Crystal; Space group; System; experiment; Theory; Remark; Result
ZnCdS2; No. 156; ε_biax = +2% in the (0001) plane; -; r2SCAN meta-GGA; -; calculated Eg^dir 1.886 eV
Al6IrLa; No. 123; -; -; DFT (PBEsol); -; compression modulus 96 GPa
InAlSn2; P4/mmm; -; -; PET-OMAD-S (machine-learned potential); doubtful: it relaxed to a cell whose proportions differ from the given one's by over 8%; lowest zone-centre optic mode frequency (negative when imaginary) 45.26 1/cm
AgYSe2; No. 12; ε_biax = -1% in the (010) plane; -; r2SCAN meta-GGA; -; "lowest zone-centre optic mode frequency (negative when imaginary) 48.66 1/cm; average ε∞ 7.047; polarization-averaged long-wavelength refractive index 2.655"
FeSi-type RuGe; -; ε_biax = +0.75% in the (111) plane; unstrained RuGe (B20 cubic, P213): band gap = 0.15 eV (ceramic, electrical resistivity); r2SCAN meta-GGA; -; calculated Eg^dir 0.270 eV
SnHg4Se5; No. 139; -; -; DFT (PBEsol); -; ΔEf -0.2 eV per atom
SrCu2Ge; R-3m; -; -; DFT (PBEsol); without LO-TO splitting; ω_max(Γ) 229 1/cm
RuCrZrTa; No. 99; -; -; MACE-MPA-0 (machine-learned potential); -; compression modulus 188 GPa
WO2 (tungsten dioxide); No. 225; -; -; MS2; -; "DOS near EF (about ±0.2 eV) 1.513 states/eV per atom; mean carrier speed at the Fermi energy 1.970 10⁵ m/s"
AlIrY; No. 189; -; -; HSEsol; -; compression modulus 135 GPa
Mo3NbS4Se2Te2; No. 156; -; -; rVV10; -; ΔEf -0.7 eV per atom
InAlSb2; R3m; -; -; HSE06 hybrid DFT; -; calculated bandgap 1.1 eV
Ru2V; No. 71; under biaxial strain of +1.6% in the (100) plane, other dimensions fixed; -; DFT (PBEsol); -; lowest zone-centre optic mode frequency (negative when imaginary) 75.96 1/cm
Sn2S3Se; No. 12; -; -; r2SCAN+D3(BJ); -; calculated Eg^dir 1.139 eV
ZrHf5O3; No. 157; -; -; PET-OMat-S (machine-learned potential); without LO-TO splitting; ω_max(Γ) 375 1/cm
Mo8NbTa; No. 65; -; -; rVV10; doubtful: it includes the strain energy of another functional's geometry; ΔEf -0.1 eV per atom